DFT results

r2SCAN gives a neutral cadmium antisite on the tin site (CdSn) in Cd2SnSiO6 in R3, no. 146 (cell size N_atoms = 40) a net spin magnetization integrated over the cell of 2 μB and a highest spin moment of any atom of 0.238 μB.
LDA predicts that Sc8Se3S4 in C2/m, no. 12 has a near-Fermi-level density of states (DOS, window half-width ≈ 0.4 eV) of 0.541 states/eV per atom.
LDA gives the (001) face of delta-NbNi3 (13.5 Å thick) a vacuum work function of 4.52 eV.
HSE06+D3(BJ) predicts that In5Ga3Se5S3 in P3m1, no. 156 has an E_f of -0.64 eV atom⁻¹.
r2SCAN+SOC gives YAlSi in P-62m a cell volume per atom of 19.5 Å³/atom. As measured, YAlSi (Cmcm) has a volume of 19.57 Å³/atom (diffraction).
optB88-vdW predicts that the (100) face of SrCo2Ga2 in P4/nmm, no. 129 (4.2 Å thick) has a near-Fermi-level density of states (DOS, window half-width ≈ 0.2 eV) of 0.812 states/eV per atom, a spin polarization around the Fermi energy of -12.23 % and a highest spin moment of any atom of 1.239 μB.
MACE-MPA-0 (machine-learned potential) gives a neutral silicon monovacancy (VSi) in Ge5Si2C in Cmm2, no. 35 (vs. pure elements, 32 atoms/cell) a ΔEf of 1.35 eV.
PBEsol predicts that substitutional tin on the niobium site (SnNb) (3-fold site) in Nb2CuCS2 in P3m1, no. 156 (1 of 8 replaced) has a near-Fermi-level density of states (DOS, window half-width ≈ 0.4 eV) of 0.281 states/eV per atom.
PBEsol gives a neutral platinum monovacancy (VPt) in TaPt2 in Immm, no. 71 (cell size N_atoms = 27) a near-Fermi-level density of states (DOS, window half-width ≈ 0.4 eV) of 0.538 states/eV per atom.
PET-OMAD-S (machine-learned potential) predicts that BaGe2 in P4332 has a cell volume per atom of 27.2 Å³/atom. In the lab, BaGe2 (I41/amd) shows a volume of 27.76 Å³/atom (diffraction).
SevenNet-0 (machine-learned potential) gives Ca4MgTe3S2 in Imm2, no. 44 an E_f of -1.63 eV atom⁻¹.
PBEsol+DMFT predicts that A15 Nb3Te has a max. long-lived d moment (PM state) of 0.048 μB and a max. instantaneous d moment of 1.737 μB.
r2SCAN+D3(BJ)-ATM predicts that Sb substituting for S (next to 2 Be) in BeHgZnS3 in Imm2 (1 in 15) has a theoretical maximum bandgap in the neighbourhood of the Fermi energy of 0.813 eV and a theoretical E_gap (HOMO-LUMO) of 0.354 eV.
MACE-MPA-0 (machine-learned potential) predicts that the (010) face of Sc3NiCu2 in Cmmm, no. 65 (6.7 Å thick) has a γ_surf of 1.26 J m-2.
LDA gives the (110) face of Ca3PbH2 in Cmcm, no. 63 (20.8 Å thick) (remark: doubtful: it includes the strain energy of another functional's geometry) a γ_surf of 0.93 J m-2.
PET-OMat-S (machine-learned potential) predicts that substitutional iodine on the sulfur site (IS) (site 2 of 6) in Cd3Zn5S6Te2 in P3m1, no. 156 (1 of 18 replaced) has a substitution energy of 1.05 eV.
LDA gives a (10-10) thin film of Sr2Pt3Zn6 (film thickness ~13 Å, plane indexed on the ordered lattice, Au replacing the outermost Pt atoms) a near-Fermi-level density of states (DOS, window half-width ≈ 0.2 eV) of 0.423 states/eV per atom.
PBEsol gives Ba4SnPbBi5 in Pm, no. 6 a longitudinal sound velocity vl (polycrystalline) of 2.677 km s⁻¹, a transverse elastic wave velocity in the polycrystal of 1.422 km s⁻¹ and a Debye temperature from elastic constants of 142.1 K.
r2SCAN+D3(BJ) gives substitutional selenium on the oxygen site (SeO) (site 3 of 3) in WAlO4 in C2/m, no. 12 (1 of 24 replaced) (remark: doubtful: it includes the strain energy of another functional's geometry) a substitution energy of 7.91 eV.
BLYP predicts that a neutral oxygen interstitial defect (O(i)) in BaLaPd2As2 in P-3m1, no. 164 (vs. pure elements, 24 atoms/cell) (remark: doubtful: it includes the strain energy of another functional's geometry) has a ΔEf of -2.39 eV.
r2SCAN gives In substituting for Nb in Ta2NbMoSe8 in P-6m2 (1 in 4) (remark: doubtful: it includes the strain energy of another functional's geometry) a substitution energy of 3.24 eV.
PBEsol predicts that Bi2OS2 in Ibam, no. 72 has an a-axis lattice constant of 6.837 angstrom, a lattice parameter b of 10.98 angstrom and a c of 5.655 angstrom.
PBEsol predicts that a (010) thin film of SrYAuSe3 (film thickness ~8 Å, plane indexed on the ordered lattice, Te replacing the outermost Se atoms) has a valence band maximum below the vacuum level of 5.18 eV.
r2SCAN+D3(BJ) gives Ti3VSi2Ge2 in Pmmm, no. 47 a near-Fermi-level density of states (DOS, window half-width ≈ 0.4 eV) of 0.575 states/eV per atom.